Computed values

A 2D sheet of Cl1 Cr1 S1 (two monolayers stacked with a 180° twist, chlorine above chromium) was studied in rVV10 (remark: doubtful), where its IP equals 6.44 eV.
A 2D sheet of Pb1 Se1 Te1 Zn1 (two monolayers stacked with a 180° twist, selenium over hollow sites) was studied in DFT (LDA), where its interlayer binding energy of the bilayer equals 0.219 J m⁻².
Within DFT-PBEsol, Ge2 Hf1 Ni2 Si2 Zr1 in No. 6 (superlattice with a 2 + 2 repeat) is found to have an atomic volume of 15.1 Å³ per atom.
BeCu2SiSe2S2 in Amm2 (1 + 1 superlattice) was studied in AM05 (remark: doubtful: it includes the strain energy of another functional's geometry), where its formation enthalpy equals -0.41 eV per atom.
ordered Ta$_{2.5}$Nb$_{2.5}$Ru in No. 10 (superlattice with a 1 + 1 repeat) was studied in DFT (r2SCAN), where its density equals 12.68 g/cm3, its mean distance to the closest neighbouring atom equals 2.784 angstrom, its lattice parameter a equals 6.492 angstrom, its lattice parameter b equals 3.248 angstrom, its c equals 10.26 angstrom and its lattice parameter β (conventional cell) equals 107.9 °.
Ag1 S1 Tl1 in No. 129 was studied in PET-OMat-S (machine-learned potential), where its compression modulus equals 25 GPa.
Ca6Sn2O in P-3m1 was studied in HISS+SOC, where its calculated electronic band gap equals 0.51 eV.
fluorite-type CuAl$_{2}$ was studied in MS2 (remark: doubtful: it includes the strain energy of another functional's geometry), where its formation enthalpy equals -0.17 eV per atom. As measured, CuAl2 (I4/mcm) has a formation enthalpy of -9.75 kcal/mol, or -0.141 eV/atom (298 K).
Within hybrid DFT (HSE06), Ag1 Si1 Y1 in No. 194 is found to have an atomic volume of 20.7 Å³ per atom.
F1 Pb1 Sb1 Zn1 in No. 129 was studied in DFT (r2SCAN), where its density of states N(E) averaged over approximately E$_{F}$ ± 0.4 eV equals 0.140 states/eV per atom.
Al1 La1 Te2 in No. 6 was studied in PET-OMAD-S (machine-learned potential), where its compression modulus equals 48 GPa.
Within r2SCAN-L, Bi2 Cs3 Rb1 Sb2 Sn4 in No. 8 (superlattice with a 1 + 1 repeat) (remark: doubtful: it includes the strain energy of another functional's geometry) is found to have a formation enthalpy of -0.39 eV per atom.
Within hybrid DFT (HSE06), C1 Nb2 in No. 164 is found to have a formation enthalpy of -0.67 eV per atom. Measurements on C1 Nb2 (Mo2C type, hexagonal, P63/mmc) find a formation enthalpy of -190 kJ/mol (298 K).
As2 Sc1 Sm1 in No. 166 was studied in DFT (r2SCAN), where its formation enthalpy equals -1.55 eV per atom.
K2 Na2 Po1 Te1 in No. 99 (superlattice with a 1 + 1 repeat) was studied in hybrid DFT (HSE06), where its calculated electronic band gap equals 2.27 eV.
LaSc3P4 in Cmmm was studied in MACE-MPA-0 (machine-learned potential), where its atomic volume equals 20.9 Å³ per atom.
Within PET-OMat-S (machine-learned potential), Co1 In1 Ni2 Sb1 in No. 187 is found to have a formation enthalpy of -0.07 eV per atom.
Within WC, tetragonal TiIr is found to have a density of states N(E) averaged over approximately E$_{F}$ ± 0.4 eV of 0.939 states/eV per atom.
Within DFT (LDA), ZnInAsSe in R3m is found to have a calculated electronic band gap of 0.00 eV.
Within TASK, Al2 Fe4 Hf1 Ti1 in No. 129 (superlattice with a 2 + 2 repeat) (remark: doubtful) is found to have a density of states N(E) averaged over approximately E$_{F}$ ± 0.4 eV of 0.831 states/eV per atom, a spin polarisation near the Fermi level of -48.07 % and a max. atomic spin moment m$_{s}$ of 2.456 Bohr magnetons.
Within SevenNet-l3i5 (machine-learned potential), Al1 Ga2 In1 O4 in No. 166 (superlattice with a 1 + 1 repeat) is found to have a formation enthalpy of -1.61 eV per atom.
Within DFT (r2SCAN), Cr1 Ni3 in No. 123 is found to have a lattice parameter a of 2.427 angstrom, a c of 7.162 angstrom, a density of 8.980 g/cm3, a mean distance to the closest neighbouring atom of 2.427 angstrom and a Cr–neighbour distance averaged over the 12 closest atoms of 2.462 angstrom.
Cu1 Ir1 Ti2 Zr2 in No. 123 (superlattice with a 1 + 1 repeat) was studied in DFT-PBEsol, where its atomic volume equals 16.8 Å³ per atom.
Within DFT (r2SCAN), Al1 C2 In1 V4 in No. 187 (superlattice with a 1 + 1 repeat) is found to have an atomic volume of 12.6 Å³ per atom.
MnCu4ZnInGa in P4/mmm (1 + 1 superlattice) was studied in HISS, where its density of states N(E) averaged over approximately E$_{F}$ ± 0.4 eV equals 0.199 states/eV per atom, its spin polarisation near the Fermi level equals -7.32 % and its max. atomic spin moment m$_{s}$ equals 4.312 Bohr magnetons.
Ba1 S3 Ti1 in No. 221 was studied in WC, where its density of states N(E) averaged over approximately E$_{F}$ ± 0.4 eV equals 0.280 states/eV per atom.
Within GAM, Pd1 Pt1 V6 in No. 115 (superlattice with a 2 + 2 repeat) is found to have a formation enthalpy of -0.14 eV per atom.
tetragonal BaO2 in I4/mmm was studied in RPA@r2SCAN, where its formation enthalpy equals -2.15 eV per atom. Experiment gives BaO2 (I4/mmm) a formation enthalpy of -634.2 kJ/mol (298 K, Kubaschewski thermochemical tables).
Within hybrid DFT (HSE06), Cs1 K1 N4 Nb2 in No. 216 (remark: doubtful) is found to have a hole effective mass (harmonic mean over directions) of 0.490 m_0.
Within PBEsol+D3, ordered Mg$_{0.75}$Zn$_{0.25}$Se in No. 215 is found to have a strong-absorption edge at α = 10 × 10⁴ cm⁻¹ of 3.301 eV, a reflectance at 589 nm of 20.32 %, a refractive index at a wavelength of 589 nm of 2.642, an optical extinction coefficient at a wavelength of 589 nm of 0.002, a refractive index at a wavelength of 193 nm of 2.206 and an optical extinction coefficient at a wavelength of 193 nm of 1.670.
Within AM05, Bi1 Cs2 Pd1 Sb1 in No. 38 (superlattice with a 1 + 1 repeat) (remark: doubtful: it includes the strain energy of another functional's geometry) is found to have a formation enthalpy of -0.51 eV per atom.
Ti2GaN in P63/mmc was studied in DFT (r2SCAN), where its density of states N(E) averaged over approximately E$_{F}$ ± 0.4 eV equals 0.416 states/eV per atom.